First-principles data

When Hf2MnAu9 [P4/mmm] (on the lattice of Nb2MnAu9) is calculated with optPBE-vdW, the density of electronic states g(E) within roughly 0.4 eV on either side of the Fermi level is 0.852 states/eV per atom, the spin polarization near the Fermi level is -17.51 % and the largest local spin magnetic moment μ_spin is 4.088 μ_B.
When ordered CuSbSe₀.₇₅S₀.₂₅Te [Pm, no. 6] (-1% biaxial strain in the (001) plane) is calculated with rev-vdW-DF2 (remark: doubtful), the directionally averaged hole effective mass (harmonic mean) is 0.412 m₀.
When InCuTiCl₆ [P312, no. 149] is calculated with DFT-r2SCAN (remark: doubtful), the m_e* is 1.93 m₀.
When PtPd2Ge4 [R-3m] is calculated with DFT-HSE06, the density of electronic states g(E) within roughly 0.2 eV on either side of the Fermi level is 0.288 states/eV per atom.
We ran DFT-HSE06 on W₂Ru₇Pt [P3m1, no. 156] and found that its density of electronic states g(E) within roughly 0.2 eV on either side of the Fermi level is 0.656 states/eV per atom.
We ran PET-MAD-S 1.6 (machine-learned potential) on BaAg₂AlTe₄ [I4̄2m, no. 121] and found that its enthalpy of formation is -0.77 eV atom⁻¹.
We ran DFT-HSE06 on BeCu₂GeS₄ [I4̄, no. 82] and found that its calculated band-gap energy is 2.42 eV.
When Ga₈Pb [I4/mmm, no. 139] is calculated with DFT-HSE06, the enthalpy of formation is 0.09 eV atom⁻¹.
When Hf2CoIn [P4/mmm] (spins alternating (001) planes) is calculated with HISS, the density of electronic states g(E) within roughly 0.4 eV on either side of the Fermi level is 0.509 states/eV per atom and the largest local spin magnetic moment μ_spin is 1.711 μ_B.
We ran MACE-MPA-0 (machine-learned potential) on NaTlMnH₆ [F4̄3m, no. 216] (remark: not the ground state) and found that its cell volume per atom is 12.0 Å³/atom.
When C₁₂H₁₂S₄ [P2₁/c, no. 14] (at 8 GPa) is calculated with HSE06+D3(BJ) (remark: doubtful: the cell isn't fully relaxed), the calculated direct gap E_g,dir is 1.611 eV and the directionally averaged hole effective mass (harmonic mean) is 0.527 m₀.
When TaSn₂S₄Se₂ [C2/m, no. 12] is calculated with rVV10, the cell volume per atom is 24.2 Å³/atom.
When CeNiPb [P63/mmc] is calculated with DFT-r2SCAN, the cell volume per atom is 22.7 Å³/atom.
We ran DFT-r2SCAN on CaCoRuGe₂ [I4̄m2, no. 119] (+2.4% uniaxial strain along [001]) and found that its calculated band-gap energy is 0.00 eV.
When ordered Ga₀.₄Al₀.₆P [Cm, no. 8] is calculated with DFT-PBEsol, the enthalpy of formation is -0.50 eV atom⁻¹.
We ran PET-MAD-S 1.6 (machine-learned potential) on CsCl-type tin telluride and found that its enthalpy of formation is 0.04 eV atom⁻¹. In the lab, SnTe (Fm-3m) shows a formation enthalpy of -60.6 kJ/mol (give or take 0.043, at 298 K, by mass spectrometry of the vapour).
When SrAg₂S₂ [P3̄m1, no. 164] is calculated with DFT-r2SCAN, the m_e* is 0.19 m₀.
When PF3 [Ama2] (-0.75% biaxial strain in the (100) plane) is calculated with rev-vdW-DF2, the m_e* is 2.11 m₀.
When Ga₂S₂Te [I4₁md, no. 109] (+1% uniaxial strain along [100], other dimensions held) is calculated with DFT-PBEsol (remark: doubtful), the directionally averaged hole effective mass (harmonic mean) is 0.517 m₀.
When Co₂CuIn₂ [I4/mmm, no. 139] (+2.4% uniaxial strain along [100], other dimensions held) is calculated with PBEsol+DMFT, the maximum long-time d-shell magnetic moment in the paramagnetic phase is 1.059 μ_B, the maximum instantaneous local moment of a d shell is 1.639 μ_B and the quasiparticle mass renormalization is 3.434.
When Mg₂Co₂Si [P4/mbm, no. 127] (on the lattice of Mg2Co2Ge) is calculated with DFT-PBEsol, the mean NN distance is 2.415 Å and the mean distance d_avg of the 4 nearest atoms from the Si site is 2.272 Å.
When Mn₂FeAs [F4̄3m, no. 216] is calculated with DFT (LDA), the density of electronic states g(E) within roughly 0.2 eV on either side of the Fermi level is 0.814 states/eV per atom, the avg. Fermi velocity v_F is 1.723 10⁵ m/s, the spin polarization near the Fermi level is 90.57 %, the largest local spin magnetic moment μ_spin is 2.416 μ_B, the MAE per atom (> 0 for easy axis) is 0.000 meV/atom and the E_MCA/V (easy axis positive) is 0.000 MJ/m³.
We ran DFT-HSE06 on Sr₂TiRuO₆ [P4/mmm, no. 123] (P4/mmm order with 67% unlike pairs) and found that its density of electronic states g(E) within roughly 0.4 eV on either side of the Fermi level is 0.286 states/eV per atom.
When CoNiSn6 [R-3] is calculated with optPBE-vdW, the cell volume per atom is 23.8 Å³/atom.